Computed values

At the HSE12 level, ReFe (space group Pmma, #51) (same cell size and shape as MnFe) shows a theoretical E_gap of 0.00 eV. At the HSE level, SrMgSn₂Se₄ (space group Imma, #74) (46% unlike-species pairs, Imma ordering) shows a theoretical E_gap of 1.17 eV. At the LDA level, Ga5H9 (space group I4mm) shows a theoretical E_gap of 1.48 eV. At the DSH level, C₄H₄N₆S₂ (space group C2/c, #15) shows a theoretical E_gap of 6.33 eV. At the ωB97X level, AsSe₂ (space group C2/m, #12) shows a theoretical E_gap of 5.18 eV. At the revM06 level, Hg3Se2Te (space group P31m) (remark: doubtful: the run may have ended in a false, metastable or unconverged electronic or spin state) shows a theoretical E_gap of 0.70 eV. According to LDA, MoSe₂ (space group P-6m2, #187) (2 GPa) has a theoretical E_gap of 0.76 eV. As measured, MoSe2 (2H, P63/mmc) at ambient pressure has a band gap of 1.08 eV (300 K, photocurrent spectroscopy). According to HSE, Ga₂AlB₂N₅ (space group Imm2, #44) (shear strain of +5.4% between the [010] and [001] directions) has a theoretical E_gap of 4.16 eV. According to HSEsol, HfSnGe₂O₈ (space group C2/m, #12) has a theoretical E_gap of 3.62 eV. According to GGA-PBEsol, In₄SiS₃ (space group Cmmm, #65) has a theoretical E_gap of 0.00 eV. According to TASK, NaNCO (space group R3m) (+2.4% biaxial strain in the (0001) plane, other dimensions held) has a theoretical E_gap of 7.37 eV. At the HSE level, ZrHf₂SeS₅ (space group Cm, #8) shows a theoretical E_gap of 1.66 eV. According to HSEsol, Cu₂ZnSi₂ (space group C2/m, #12) has a theoretical E_gap of 0.00 eV. According to PBEsol0, Be₈CoIrAl₂ (space group P-4m2, #115) (-0.5% uniaxial strain parallel to [100]) (remark: doubtful: the k-points may have missed a band edge, or a crossing of bands) has a theoretical E_gap of 1.35 eV. According to GW (G₀W₀@r2SCAN), Ge3SiC4 (space group P-6m2) (-1% uniaxial strain along [11-20]) has a theoretical E_gap of 2.20 eV. According to WC, K₂SnHfSe₄ (space group Imma, #74) has a theoretical E_gap of 0.38 eV. At the r2SCAN+D3(BJ) level, MoW₂S₈ (space group P-3m1, #164) (remark: doubtful: it relaxed to a cell whose proportions differ from the given one's by over 8%) shows a theoretical E_gap of 0.00 eV. At the r2SCAN+rVV10 level, Cr₂MoVN₄ (space group P-6m2, #187) shows a theoretical E_gap of 0.00 eV. At the B3PW91 level, Ba₂CuAgSb₂ (space group P-6m2, #187) (+1% uniaxial strain parallel to [11-20]) shows a theoretical E_gap of 0.83 eV. According to HSE, LiLa₂FeO₆ (space group R-3, #148) (ε_biax = -3% in the (11-20) plane, all other strains zero) (remark: not the ground state) has a theoretical E_gap of 2.42 eV. At the rev-vdW-DF2 level, SO₂ (space group Aea2, #41) (3 GPa) shows a theoretical E_gap of 2.05 eV. At the HSE level, tetragonal WO3 (space group P4/ncc) (+0.75% uniaxial strain along [001]) shows a theoretical E_gap of 2.18 eV. When unstrained WO3 (γ, monoclinic I) is measured, the band gap is 2.6 eV (298 K). At the HSE level, KNaCu₂TeSe (space group P-3m1, #164) (shear strain of +1.8% between the [11-20] and [1-100] directions) shows a theoretical E_gap of 0.79 eV. At the HSE level, Sr₂PtAuIn₁₂ (space group I4/mmm, #139) shows a theoretical E_gap of 0.00 eV.